Computed values

Ba2Sb2Te3 [R-3m] by rev-vdW-DF2 -> atomic volume 43 Å3/atom
La2NiMnO6 [P21/m] by r2SCAN+U -> calculated bandgap 0.9 eV; vs measured: La2NiMnO6 (P21/c): optical gap 1.42 eV (assuming direct allowed transitions, at an unstated temperature, from a Tauc plot of absorption, on a polycrystal)
MgCoS2 [P21/m] by r2SCAN+rVV10 -> magnetic moment 0.0 Bohr magnetons per atom
NbCu4 [I-4] by r2SCAN meta-GGA -> ρ_calc 8.96 g/cm³, signed distance to the hull of all other phases (positive above) 103 meV/atom, atomization energy per atom 4.31 eV atom⁻¹, D(EF) 0.71 per eV per atom
GeMo2O7 [Cmmm] by r2SCAN+rVV10 -> calculated bandgap 0.0 eV
Ta2O2N [P-6] by r2SCAN meta-GGA -> magnetic moment 0.0 Bohr magnetons per atom
Ba3PdSe4 [Pmmm] by r2SCAN+rVV10 -> ΔEf -1.8 eV atom⁻¹
Ca2Bi2(PO4)3Cl [P1] by r2SCAN+rVV10 (remark: the crystal is unstable) -> reaction energy for O2 evolution 3.31 eV per molecule